Calculated properties

When tetragonal iron(III) tantalate (space group No. 109) is calculated with r²SCAN, the bulk modulus is 220 GPa.
We ran r²SCAN on monoclinic AgCa2Si2 (space group No. 12) (face: (0 1 0)) and found that its surface energy of the lowest termination of (010) is 1.01 J/m².
When rock-salt CaO (space group Fm-3m) is calculated with r²SCAN, the density is 3.38 g/cm³ and the energy above competing phases is -963 meV/atom. In the lab, CaO (Fm-3m) shows a density of 3.32 g/cm³ (293 K, approximate).
When monoclinic W8ScCu4Y3O32 (space group No. 5) is calculated with HSE06, the calculated band gap is 2.4 eV.
When the (221) surface of CaB4 (space group P4/mbm) is calculated with r²SCAN+rVV10, the surface energy is 2.1 J/m².
When In32BP31 (space group P-43m) is calculated with r²SCAN+rVV10, the magnetic moment is 0.0 μB per atom.
We ran r²SCAN on the (001) surface of CaZn2AlSi (space group Imm2) (remark: on the Zn side of (001), next to Zn) and found that its barrier to splitting gaseous CH4 in r2SCAN is 1.223 eV, its barrier to splitting adsorbed CH4 in r2SCAN is 1.33 eV and its transition-state energy for splitting CH4 in r2SCAN is 1.22 eV.
When monoclinic ordered Ba0.75Ca0.25CrP2O8 (space group No. 5) is calculated with HSE06, the volume is 13 Å³ per atom.
When orthorhombic Bi3Ba5O11 (space group No. 38) is calculated with r²SCAN, the magnetic moment is 0.0 μB per atom.
We ran r²SCAN on trigonal LaLi3P2 (space group No. 164) and found that its calculated band gap is 0.9 eV.
When hexagonal BaGeTeO6 (space group No. 188) (gap: HSE06, wavelength: 589, thickness: 500) is calculated with an independent-particle absorption spectrum with spin-orbit coupling (r²SCAN, with HSE06's shift), the calculated height of the onset of absorption above the band gap with spin-orbit coupling is 0.61 eV, the refractive index at 589 nm with spin-orbit coupling is 1.81 and the birefringence at 589 nm with spin-orbit coupling is 0.024.
When monoclinic LiPr2C2N4F3 (space group No. 15) is calculated with the study of doping limits (r²SCAN+rVV10, against HSE06's band edges), the n-type doping limit below the conduction-band bottom is 1.08 eV.
We ran HSE06 on monoclinic Zn2Te3O8 (space group No. 15) and found that its calculated least direct gap is 4.75 eV.
We ran HSE06 on monoclinic PbSrO2 (space group No. 11) and found that its calculated least direct gap is 3.43 eV.
We ran r²SCAN on the (010) surface of Rb2MnTe2 (space group Ibam) and found that its surface energy is 0.1 J/m².
We ran HSE06 with spin-orbit coupling where it matters, at 300 K on monoclinic CuPrS2 (space group No. 14) (remark: without spin-orbit coupling) and found that its density-of-states mass of the holes in HSE06 is 0.75 mₑ.
We ran r²SCAN+rVV10 on trigonal SnInSrH (space group No. 156) and found that its density is 5.50 g/cm³, its energy above competing phases is -2 meV/atom and its cohesive energy is 3.10 eV/atom.
When tetragonal Pd2YSr (space group No. 123) is calculated with r²SCAN, the magnetic moment is 0.0 μB per atom.
We ran HSE06 on monoclinic Y4Al2O9 and found that its volume is 14 Å³ per atom. Experimentally, it has a volume of 13.60 Å³/atom (293 K, diffraction).
When NaInSn2 (space group P212121) is calculated with r²SCAN, the calculated band gap is 0.4 eV.
When CaNiP2O7 (space group P-1) is calculated with r²SCAN+U, the elongation of the equilibrium shape is 1.173, the flatness of the equilibrium shape is 1.41, the share of the equilibrium shape on its main form of face is 26 %, the mean surface energy of the equilibrium shape is 0.56 J/m², the formation energy of a 5 nm particle is -2.547 eV per atom and the sphericity of the equilibrium shape is 0.85.
When NiPd2Te2 (space group Ibam) is calculated with r²SCAN, the volume is 19 Å³ per atom.
When In3AlO6 (space group R-3) is calculated with HSE06, the calculated band gap is 3.4 eV.
When Au4Sn (space group C2/m) is calculated with r²SCAN+rVV10, the volume is 18 Å³ per atom.
We ran r²SCAN on monoclinic In3Ag8 (space group No. 11) and found that its density is 9.85 g/cm³, its energy above competing phases is 2 meV/atom, its cohesive energy is 2.79 eV/atom and its states at Fermi level is 0.29 per eV per atom.
We ran r²SCAN on orthorhombic AlV(0 1 0) (space group No. 65) and found that its surface energy is 1.7 J/m².
We ran r²SCAN on orthorhombic PdPt2Si (space group No. 63) and found that its formation energy is -0.6 eV per atom.
When monoclinic CdNa2SiO4 (space group No. 7) is calculated with the study of doping limits (r²SCAN, against HSE06's band edges), the p-type doping limit above the valence-band top is 1.65 eV and the n-type doping limit below the conduction-band bottom is 0.33 eV.
When orthorhombic Pb3CaTe4 (space group No. 65) is calculated with the RPA on formation and cohesion (on r²SCAN's orbitals), the formation energy by the RPA is -0.80 eV per atom and the cohesive energy by the RPA is 3.23 eV per atom.
When tetragonal MnBa2Ge2OS6 (space group No. 113) is calculated with r²SCAN, the volume is 26 Å³ per atom.
When tetragonal PbCaTe2 (space group No. 123) is calculated with optB86b-vdW, the magnetic moment is 0.0 μB per atom.
We ran r²SCAN+rVV10 on tetragonal protactinium dicarbide (space group No. 139) and found that its volume is 13 Å³ per atom.